We ran HSE06 on hexagonal-diamond Ge (P63/mmc) (-1% biaxial strain in the (0001) plane) (remark: doubtful: the step to a band edge, which was taken from another method's bands, may not hold here) and found that its calculated electronic band gap is 0.00 eV.
When Cu3Al5 (Pm) (-3.6% biaxial strain in the (001) plane) is calculated with PBE, the V/N is 14.1 Å³ per atom.
We ran PBE on Zr3GeO8 (Pmmm) (remark: without LO-TO splitting) and found that its highest-frequency Γ mode without LO–TO splitting is 800 cm⁻¹.
When WSbI (P-6m2) (external pressure of 4.5 GPa) is calculated with rev-vdW-DF2, the V/N is 22.6 Å³ per atom.
When In (indium) (I4_1/amd) is calculated with LDA, the V/N is 25.1 Å³ per atom. Experiment gives In (I4/mmm) a volume of 26.14 Å³/atom (diffraction).
When hexagonal WO3 (P6/mmm) (+3% uniaxial strain along [1-100], other dimensions held) is calculated with RPBE (remark: doubtful), the reciprocal of the direction-averaged inverse hole effective mass is 1.881 mₑ.
When IrAgNiAl9 (P4mm) is calculated with PBE, the V/N is 15.2 Å³ per atom.
We ran rev-vdW-DF2 on BN (Fmm2) (+1% uniaxial strain along [010]) and found that its elastic strain energy is 0.015 meV per atom and its uniaxial normal stress (compression negative) is 0.337 GPa.
When 1T-TaTe2 (P-3m1) is calculated with LDA, the electronic density of states near the Fermi level (within about 0.2 eV) is 0.592 states/eV per atom and the mean Fermi velocity ⟨vF⟩ is 5.355 10⁵ m/s.
We ran vdW-DF2 on rock-salt hafnium carbide (sheared by +1.12% between the [001] and [110] axes) (remark: without LO-TO splitting) and found that its highest-frequency Γ mode without LO–TO splitting is 385 cm⁻¹.
We ran PBE on a two-dimensional structure of HfTeSe2 (at the lattice parameters of HfTeS2) (remark: doubtful) and found that its work function Φ is 4.42 eV.
We ran PBEsol on ordered In0.5Ga0.5P (P3m1) (sheared by +1.5% between the [11-20] and [1-100] axes) and found that its lowest zone-center optical phonon frequency (negative if imaginary) is 60.20 cm⁻¹.
When SiC7 (P-43m) is calculated with PBEsol, the Hill-averaged shear modulus GH is 340.5 GPa, the polycrystalline Young's modulus (Hill) is 770.7 GPa, the c11 is 724.2 GPa, the c12 is 161.1 GPa and the c44 is 386.6 GPa.
When PdNi2 (Immm) (alternating spin-up and spin-down (010) planes) is calculated with PBEsol, the largest on-site spin moment is 0.004 μB.
When Ag4Cu3Al (Pmm2) (+3% equibiaxial strain in (100)) is calculated with PBE, the electronic density of states near the Fermi level (within about 0.2 eV) is 0.331 states/eV per atom.
We ran r2SCANh on Na2S3 (Cmc21) (on the lattice of Na2Se3) and found that its calculated lowest direct bandgap is 2.184 eV.
When WMo2N3 (P6_3/mmc) is calculated with PET-OMat-S (machine-learned potential), the formation energy per atom is -0.42 eV atom⁻¹.
We ran PBEsol on fcc nickel and found that its lattice constant a is 3.467 angstrom, its volumetric mass density is 9.358 g/cc and its mean nearest-neighbour (NN) spacing is 2.451 angstrom. In experiments on it, a = 3.524 Å (cubic) and the density is 8.9 g/cm³ (cubic, 293 K).
When GaAlSb2 (Pmc21) is calculated with PBEsol, the calculated electronic band gap is 0.30 eV.
We ran PBEsol on hexagonal close-packed iridium (-3% equibiaxial strain in (0001)) and found that its V/N is 13.6 Å³ per atom. When unstrained Ir (Fm-3m) is measured, the volume is 14.15 Å³/atom (diffraction).
When In2GaAlO6 (Cm) (sheared by +6.75% between the [001] and [010] axes) is calculated with PBEsol (remark: doubtful), the reciprocal of the direction-averaged inverse hole effective mass is 1.892 mₑ.
We ran PBE on wurtzite beryllium oxide and found that its formation energy per atom is -2.70 eV atom⁻¹. In the lab, it shows a formation enthalpy of -610.9 kJ/mol, or -3.166 eV/atom (298 K).
When ordered Mg0.5Zn0.5O (C2/m) (uniaxial [001] strain of +2%) is calculated with rigid-ion Morse (force field), the V/N is 9.4 Å³ per atom.
When PtSSe (P-6m2) is calculated with r2SCAN+rVV10, the electronic density of states near the Fermi level (within about 0.2 eV) is 0.548 states/eV per atom.
When LiPbI3 (lithium lead iodide) (Pm-3m) is calculated with PBE, the V/N is 51.1 Å³ per atom.
We ran PET-OMAD-S (machine-learned potential) on CuAl3 (P4/mmm) and found that its Hill-averaged shear modulus GH is 38.73 GPa, its polycrystalline Young's modulus (Hill) is 101.7 GPa, its ΔE relative to C2/m is -47.58 meV per atom, its Hill-averaged Poisson ratio is 0.313, its polycrystalline longitudinal sound velocity is 5.885 km s⁻¹ and its transverse sound velocity vt of the polycrystalline aggregate is 3.069 km s⁻¹.
We ran LDA on LiHgP (F-43m) (+3% equibiaxial strain in (111)) and found that its lowest zone-center optical phonon frequency (negative if imaginary) is 141.4 cm⁻¹.
We ran rev-vdW-DF2 on HS (P63mc) and found that its V/N is 13.2 Å³ per atom.
We ran PET-OMat-S (machine-learned potential) on TaNbCN (P6_3mc) (-0.8% equibiaxial strain in (0001)) and found that its elastic strain energy is 2.275 meV per atom and its mean in-plane stress (negative in compression) is -4.015 GPa.
When SiGe9 (Cm) is calculated with GFN1-xTB (tight binding), the V/N is 24.1 Å³ per atom.
We ran PET-MAD-S 1.6 (machine-learned potential) on Sc2InAl2N5 (R-3m) (remark: without LO-TO splitting) and found that its highest-frequency Γ mode without LO–TO splitting is 729 cm⁻¹.
We ran PBE on CaPbSn2O6 (Amm2) and found that its calculated lowest direct bandgap is 2.219 eV.